Benchmark for LiScO2 (I41/amd)

Lattice constant a: measured: 4.182 Å (tetragonal, α-LiFeO2 type, X-ray diffraction); 4.187 Å (powder X-ray diffraction) | calculated: DFT (PBEsol) 4.176 Å; r2SCAN meta-GGA 4.192 Å
Lattice constant c: measured: 9.318 Å (tetragonal, α-LiFeO2 type, X-ray diffraction); 9.361 Å (tetragonal, Rietveld refinement) | calculated: r2SCAN meta-GGA 9.275 Å; DFT (PBEsol) 9.214 Å